Computed values

NiSbTe₄ (P2/m), (010) in-plane biaxial strain of +0.8% by LDA → volume 26.2 Å³/atom
Pd₄Pt (R3̄m), ε_[0001] = -1%, uniaxial by PBEsol → volume 14.6 Å³/atom
PtZrS₂Se₂ (P3̄m1) by PBE+D3(BJ) → volume 21.0 Å³/atom
tetragonal scheelite NaO₄I, (001) in-plane biaxial strain of +1.5% by PBE → volume 15.3 Å³/atom; vs experiment: unstrained NaO4I (I41/a): volume 14.18 Å³/atom (diffraction)
ZnCd₂S₂Se (P3m1) by PET-OMat-S (machine-learned potential) → volume 25.3 Å³/atom
PtZrS₄ (C2/m), ε_[001] = -1.6%, uniaxial by rVV10 → volume 21.3 Å³/atom
C15 LaNi2 (Fd-3m), +1.5% biaxial strain in the (111) plane by PBE → volume 17.0 Å³/atom; vs experiment: unstrained LaNi2 (Fd-3m): volume 16.56 Å³/atom (diffraction)
LaYCuS4 (I4mm), at 15 GPa by MACE-MPA-0 (machine-learned potential) → volume 17.8 Å³/atom
perovskite TiLaNO₂ (Imma) by PBE → volume 12.5 Å³/atom
MnTiPb₂O₆ (P4/mmm) by SevenNet-l3i5 (machine-learned potential) → volume 12.3 Å³/atom
SnZrSr₂O₆ (Fm3̄m) by rigid-ion Morse (force field) → volume 13.9 Å³/atom
cubic perovskite cesium calcium fluoride by PBEsol → volume 18.2 Å³/atom
corundum-type In2O3 (R-3c) by PET-OMAD-S (machine-learned potential) → volume 12.8 Å³/atom; vs experiment: volume 12.61 Å³/atom (diffraction)
MnCdSeTe (R3m), NSP calculation by PBE → volume 25.3 Å³/atom
WC-type niobium nitride by PBE → volume 10.9 Å³/atom; vs experiment: volume 10.44 Å³/atom (diffraction)
ZrTa2C3 (P-3m1), +1.2% biaxial strain in the (0001) plane by PET-OMat-S (machine-learned potential) → volume 12.0 Å³/atom
AlNiRbF₆ (Imma) by PBE+U → volume 14.4 Å³/atom
ordered Hf₀.₂₅Ti₀.₇₅O₂ (P4̄m2), (100) in-plane biaxial strain of -1% by PBEsol → volume 11.8 Å³/atom
Ta₆CN₂ (P312), (101̄0) in-plane biaxial strain of -0.8% by r2SCAN → volume 13.3 Å³/atom
ordered InP₀.₅Sb₀.₅ (P3m1) by SevenNet-l3i5 (machine-learned potential) → volume 31.6 Å³/atom
Pd₅PtGe₂Si (Pm) by MACE-MPA-0 (machine-learned potential) → volume 15.2 Å³/atom
WMoP2Br2 (P-6m2), at 4 GPa by PBE+D3(BJ) → volume 17.1 Å³/atom
Cd₃Pb₂S₄Se (Imm2) by PET-OMat-S (machine-learned potential) → volume 30.6 Å³/atom
BiSbTe₂ (P3m1), (0001) in-plane biaxial strain of +1.2% by SevenNet-l3i5+D3(BJ) (machine-learned potential) → volume 32.8 Å³/atom